Computed values

According to PBEsol, neutral interstitial Mg (Mg_i) in Mg-Pt-Bi compound MgPt6Bi in P4/mmm (32-atom cell) has a density of states within about 0.4 eV of the Fermi level of 0.488 states/eV per atom. Experimentally, bulk LaScO3 (Pnma) has a band gap of 6.0 eV (onset of optical conductivity). According to r²SCAN, the (001) surface of LaScO3 in P21/m (12.8 Å film) has a theoretical band gap of 4.0 eV. At the r²SCAN level, neutral interstitial Bi (Bi_i) in rhodium bismuth sulfide Rh3Bi2S2 in I213 (28-atom cell) shows a density of states within about 0.4 eV of the Fermi level of 0.469 states/eV per atom. At the PBEsol level, the (100) surface plane of Hf-Ga compound Hf2Ga5 in P4/mbm (14.0 Å film) shows a mean distance to the nearest neighbour of 2.721 Å, a distance between the film's outermost nuclei of 12.89 Å and a shortest distance between two atoms of 2.452 Å. According to HSE06, Pd substituting for Rh (site 4 of 4) in W2Rh9Zn in P4/mmm (5.56% Pd) has a density of states within about 0.4 eV of the Fermi level of 0.485 states/eV per atom. At the SCAN level, a neutral Mo-site vacancy (V_Mo) in Mo-Cr compound Mo4Cr5 in I4/mmm (27-atom cell) shows a density of states within about 0.4 eV of the Fermi level of 0.750 states/eV per atom. According to LDA, the (100) surface of La3Cu2Zn7 in C2/m (8.8 Å film) has a work function of 3.4 eV. According to LDA, a neutral Ca-site vacancy (V_Ca) in a sheet of calcium lead bromide Ca2PbBr6 (27-atom cell) has an electron affinity of 6.7 eV. According to HSE06, In at the Au position (In_Au) in Sr-Au-Ag compound Sr5Au2Ag in Fmmm (1 in 8) has a density of states within about 0.4 eV of the Fermi level of 0.597 states/eV per atom. At the r²SCAN level, a neutral N vacancy (next to 1 Al) in InAlNSb in P3m1 (32-atom cell) shows a density of states within about 0.4 eV of the Fermi level of 0.199 states/eV per atom. According to r2SCAN+SOC, Nb at the vanadium position (Nb_V) in zircon-type VScO4 in I41/amd (1 in 6) (remark: doubtful: it includes the strain energy of another functional's geometry) has a substitution energy of -0.1 eV. According to HSE12s, CuGeAsS in R3m (remark: doubtful) has a theoretical smallest direct gap of 0.551 eV.